Compound	Symmetry	System	Theory	Remark	Result	experiment
Ag1 Cl6 Cs2 Lu1	Fm-3m	V_Cs⁰ center, 40-atom cell, μi = μi(pure element)	r2SCAN+D3(BJ)	-	E_f 5.53 eV	-
Co2 Mo1 Si3 Ti3	Amm2	-	DFT-HSE06	-	electronic DOS in a window of about ±0.2 eV centered on the Fermi energy 0.369 states/eV per atom	-
Sn3Si4Ge7	R3	C substituting for Ge (site 2 of 3), 1 in 14	DFT-r2SCAN	-	a-axis length 10.61 angstrom; unit cell dimension c 9.867 angstrom; average nearest-neighbor distance at the 4-coordinate dopant site 2.033 angstrom; change in average atomic volume -5.108 %	-
Ga3 In2 P3 S3	Pmm2	-	DD-RSH-CAM	-	calculated Eg 2.27 eV	-
B-V2O5	C2/c	Pt substituting for V, 25% Pt	HLE16	-	net spin magnetisation per cell 1 μ_B; maximum local spin moment 0.623 μ_B	-
ScAl3C3	P63/mmc	Ti substituting for Sc, 1 in 6	DFT-HSE06	-	calculated width of the largest electronic gap close to EF 0.282 eV; calculated energy separation between the highest filled and lowest empty states 0.000 eV	-
Hf6Zr2N	Fm-3m	(111) surface, 10.3 Å film	r2SCAN+SOC	-	electronic DOS in a window of about ±0.2 eV centered on the Fermi energy 1.244 states/eV per atom	-
In1 S3 Si1	-	ultrathin sheet	DFT-PBEsol	-	electron affinity 4.33 eV	-
Al1 Mg3 Pt2 Y3	P-62m	-	DFT-PBEsol	-	ΔEf -0.67 eV atom⁻¹	-
CaYSn2	P4/mmm	-	DFT-HSE06	-	ΔEf -0.68 eV atom⁻¹	-
As2 Rh5 Y2	P4/mmm	Ni_Rh center (14-fold site), 1 out of 20	DFT-r2SCAN	-	substitution energy 0.50 eV	-
Ir2Ga	P2/m	neutral H interstitial, 24-atom cell, Ga-rich	DFT-HSE06	doubtful: it includes the strain energy of another functional's geometry	E_f 0.51 eV	-
Al1 Au1 (100) surface	Pnma	12.4 Å thick film	DFT-PBEsol	-	surface energy per unit area 1.32 J/m2	-
Pt3 Rh1 Sc3	R-3	-	DFT-r2SCAN	-	electronic DOS in a window of about ±0.4 eV centered on the Fermi energy 0.458 states/eV per atom	-
HfZrTiNi4AsP3	Pm	-	DFT-r2SCAN	doubtful: the average over energy may be far from the value at the Fermi level itself, and can even change the other way	electronic DOS in a window of about ±0.4 eV centered on the Fermi energy 0.339 states/eV per atom	-
In2 S3	Imm2	-	PBEsol+D3(BJ)	doubtful: it includes the strain energy of another functional's geometry	ΔEf -0.58 eV atom⁻¹	In2 S3 (I41/amd): formation enthalpy -360 kJ/mol (298 K, thermochemical tables)
O4 Sn3 Zn1	Amm2	-	DFT-r2SCAN	-	electron effective mass 0.52 m_0	-
Al4 In2 P5 Sb1	P3m1	Al_i⁰ center, 36 atoms/cell	DFT-r2SCAN	-	maximum host-atom displacement 0.629 angstrom	-
Ge2 Lu2 O7	C2/m	-	r2SCAN+D3(BJ)	doubtful	hole effective mass (harmonic mean over directions) 2.713 m_0	-
Au3 Pt1 Y4	Pmm2	Zn_Au center (site 1 of 3), 1 out of 12	DFT-r2SCAN	-	a-axis length 3.764 angstrom; cell length b 4.607 angstrom; unit cell dimension c 10.78 angstrom; average nearest-neighbor distance at the 9-coordinate dopant site 2.976 angstrom; change in average atomic volume -0.127 %	-
Au2 Nb3 V1	Amm2	-	DFT-r2SCAN	-	transverse sound velocity vt of the polycrystalline aggregate 2.117 km s⁻¹; elastic Debye temperature θD 276.9 K	-
HfCuAl2	P4/mmm	Zr substituting for Hf, 1 in 8	r2SCAN+D3(BJ)	-	substitution energy -0.24 eV	-
Mo4 Ta5 (100) surface	I4/mmm	9.6 Å thick film	DFT-r2SCAN	-	average nearest-neighbor distance 2.690 angstrom; height difference between the highest and lowest nuclei in the film 8.175 angstrom; minimum distance between any two atoms 2.573 angstrom	-
Mg1 Nb2 S4	Pnnm	Nb_Mg⁰ center, 28 atoms/cell	DFT-PBEsol	doubtful: a missing or small moment may come from starting with too little spin, or none	net spin magnetisation per cell 1 μ_B; maximum local spin moment 0.538 μ_B	-
Cl6 K2 Pu1 (110) surface	C2/m	11.7 Å thick film	BEEF-vdW	doubtful: it includes the strain energy of another functional's geometry	surface energy per unit area 0.12 J/m2	-
wurtzite InP	P63mc	-	DFT-PBEsol	-	VRH shear modulus G 31.83 GPa; isotropic Young's modulus in the Voigt–Reuss–Hill (VRH) scheme 82.35 GPa; stiffness matrix element C11 112.5 GPa; stiffness matrix element C12 48.84 GPa; stiffness matrix element C13 36.46 GPa; stiffness matrix element C33 130.6 GPa	InP (F-43m): Young's modulus 86 GPa; InP (zincblende, F-43m): shear modulus 36.5 GPa (isotropic polycrystal average)
SrSi6	Cmcm	Al substituting for Si (site 2 of 3), 1 in 36	r2SCAN+rVV10	-	electronic DOS in a window of about ±0.4 eV centered on the Fermi energy 0.256 states/eV per atom	-
Ga2 S4 Sr1	I422	-	DFT-PBEsol	-	calculated Eg 2.61 eV	Ga2 S4 Sr1 (orthorhombic, Fddd): band gap 4.4 eV
chalcopyrite ZnSiP2	I-42d	Mn_Si center, 1 out of 10	WC	doubtful: it includes the strain energy of another functional's geometry	substitution energy 1.68 eV	-
F4 Mn1 Zn1 (010) surface	P21/c	4.8 Å thick film	PBEsol+SOC	not the ground state; doubtful: it includes the strain energy of another functional's geometry	surface energy per unit area 0.49 J/m2	-
Bi1 Sb1 Te3	Pmn21	ultrathin sheet, 2L	rVV10	-	calculated Eg 0.62 eV	-
Si4CGe3	P3m1	(11-20) surface, 7.4 Å film	vdW-DF2	-	IP 5.17 eV	-